Simulation summary

HSE06 predicts that VPb₂O₄ [I4/mmm] (constrained to the Ba₂VO₄ lattice) has a calculated bandgap energy of 1.89 eV. RS-DDH predicts that AlAsSiSe [P3m1] has a calculated bandgap energy of 1.51 eV. rSCAN predicts that Rh₂TaMg [Fm-3m] has a calculated bandgap energy of 0.00 eV. HSE06+D3(BJ) gives epsilon-indium(II) selenide a calculated bandgap energy of 1.17 eV. In the lab, InSe (P-6m2) shows a band gap of 1.31 eV (4 K, near-band-edge photoluminescence peak). PBEsol predicts that magnesium diazide (MgN₆) [Fddd] has a calculated bandgap energy of 4.30 eV. PBEsol gives TlSe-type In₀.₅Ga₀.₅Te ((110) in-plane biaxial strain of +1%) a calculated bandgap energy of 0.00 eV. WC gives Ga₄Zn₂InMgBa₂ [C222] a calculated bandgap energy of 0.00 eV. revTPSS predicts that Co₂TaB₂ [I4/mmm] ((110) in-plane biaxial strain of -1.5%) has a calculated bandgap energy of 0.00 eV. r²SCAN0 predicts that thallium(I) hexafluorophosphate (TlPF₆) [R-3m] has a calculated bandgap energy of 8.35 eV. PBEsol predicts that AgTlSTe [I212121] has a calculated bandgap energy of 0.00 eV. r²SCAN0+SOC gives Al₄GaInN₃P₃ [Cm] (-3% strain applied along the [100] axis) a calculated bandgap energy of 2.24 eV. PBEsol predicts that SrBa₂P₂O₆ [C2/m] (constrained to the Ba₂SrB₂O₆ lattice) has a calculated bandgap energy of 0.29 eV. HSE06 gives ordered BaMg₀.₅Cd₀.₅ZnSe₃ [C2/m] (+1.6% equibiaxial strain in (010), other strain components zero) a calculated bandgap energy of 2.79 eV. PBEsol predicts that CuGeF₆ [P-1] ((001) in-plane biaxial strain of -0.5%) has a calculated bandgap energy of 0.35 eV. HISS predicts that Fe₃ZnY₂ [R-3m] has a calculated bandgap energy of 0.00 eV. PBEsol+D3(BJ) gives high-temperature hexagonal barium monoaluminate a calculated bandgap energy of 4.09 eV. In experiments on BaAl2O4 (P63), the band gap is 5.8 eV (approximate).